DFT results

With hybrid DFT (HSE06), we obtain for cubic NaCaSb (space group F-43m, cubic) a volume of 33 Å³/atom. With DFT (PBEsol), we obtain for tetragonal LaAg2AlPb (space group I4mm, tetragonal) ((3,3) superlattice) a volume of 23 Å³/atom. With mBEEF, we obtain for RuNi (space group P4/nmm) a volume of 12 Å³/atom. Calculations on trigonal Hg3ZnS2Te2 (space group P3m1, trigonal) with Stillinger-Weber (force field) yield a volume of 28 Å³/atom. With hybrid DFT (HSE06), we obtain for MgCdTe2 (space group P-6m2) (2 + 2 superlattice) a volume of 27 Å³/atom. With TPSS, we obtain for tetragonal MgTaPt2 (space group P4/mmm, tetragonal) a volume of 16 Å³/atom. Calculations on Ba3SSe2 (space group P-3m1) with DFT (r2SCAN) yield a volume of 35 Å³/atom. Calculations on tetragonal Hf2Ge (space group I4/mcm, tetragonal) with DFT (r2SCAN) yield a volume of 19 Å³/atom. Calculations on cubic Sr2CuBi (space group Fm-3m, cubic) with DFT (r2SCAN) yield a volume of 31 Å³/atom. With DFT (r2SCAN), we obtain for orthorhombic Ba2Ga6SiGe (space group Amm2, orthorhombic) ((1,1) superlattice) a volume of 22 Å³/atom. Calculations on orthorhombic LaYScGaC (space group Pmm2, orthorhombic) ((2,2) superlattice) with PET-OMAD-S (machine-learned potential) yield a volume of 22 Å³/atom. Calculations on orthorhombic TiAg (space group Pmma, orthorhombic) with EAM (force field) yield a volume of 18 Å³/atom. In the lab, TiAg (P4/mmm) shows a volume of 17.17 Å³/atom (diffraction). Calculations on tetragonal HfInN2 (space group P4/nmm, tetragonal) ((4,4) superlattice) with PET-OMat-S (machine-learned potential) yield a volume of 13 Å³/atom. Calculations on Ti2Cu5Ni5 (space group Pmmm) (1 + 1 superlattice) with DFT (PBEsol) yield a volume of 11 Å³/atom. Calculations on CsAuSe2 (space group P4/mbm) with hybrid DFT (HSE06) yield a volume of 33 Å³/atom. Calculations on tetragonal Ba2ScBiN6 (space group P4/mmm, tetragonal) ((2,2) superlattice) with HISS (remark: doubtful: the cells may be in different spin or electronic states, so their differences needn't come from the stated change) yield a volume of 16 Å³/atom. Calculations on tetragonal SnGeO4 (space group P-421m, tetragonal) ((2,2) superlattice) with hybrid DFT (HSE06) yield a volume of 11 Å³/atom. Calculations on monoclinic Cu3Ag3Al2 (space group P21/m, monoclinic) ((2,2) superlattice) with DFT (r2SCAN) yield a volume of 14 Å³/atom. With DFT (PBEsol), we obtain for tetragonal GdZr2Pd2 (space group I4/mmm, tetragonal) a volume of 22 Å³/atom. With DFT (r2SCAN), we obtain for triclinic Pt3PdCoNiSi3Ge3 (space group P1, triclinic) ((2,2) superlattice) a volume of 14 Å³/atom. With DFT (PBEsol), we obtain for orthorhombic ZrTiS2 (space group Pmma, orthorhombic) ((1,1) superlattice) a volume of 16 Å³/atom. With DFT (r2SCAN), we obtain for HfGeN2O (space group I4mm) a volume of 15 Å³/atom. Calculations on orthorhombic indium vanadate with DFT (PBEsol) yield a volume of 13 Å³/atom. Measurements on it find a volume of 13.53 Å³/atom (diffraction). Calculations on trigonal AlAg (space group P-3m1, trigonal) ((2,2) superlattice) with hybrid DFT (HSE06) yield a volume of 17 Å³/atom. In experiments on AlAg (R-3m), the volume is 17.18 Å³/atom (diffraction). With PET-OMat-S (machine-learned potential), we obtain for cubic VMoMnGe (space group F-43m, cubic) (remark: not the ground state) a volume of 14 Å³/atom. With DFT (r2SCAN), we obtain for Ta4InGa (space group C2/m) a volume of 18 Å³/atom. Calculations on cubic HfPd3 (space group Pm-3m, cubic) with DFT (r2SCAN) yield a volume of 16 Å³/atom. Experimentally, HfPd3 (P63/mmc) has a volume of 15.57 Å³/atom (diffraction). With DFT (r2SCAN), we obtain for tetragonal TiPd2 (space group I4/mmm, tetragonal) a volume of 15 Å³/atom. With hybrid DFT (HSE06), we obtain for orthorhombic Ta6WIr5 (space group Cmmm, orthorhombic) a volume of 16 Å³/atom. With DFT (r2SCAN), we obtain for hexagonal CrMoAs4 (space group P-6m2, hexagonal) ((1,1) superlattice) a volume of 18 Å³/atom. With PET-MAD-S 1.6 (machine-learned potential), we obtain for orthorhombic HfTaSi (space group Ima2, orthorhombic) a volume of 17 Å³/atom. Calculations on monoclinic niobium diarsenide (space group C2/m, monoclinic) with TM yield a volume of 18 Å³/atom. In the lab, it shows a volume of 18.01 Å³/atom (295 K, diffraction).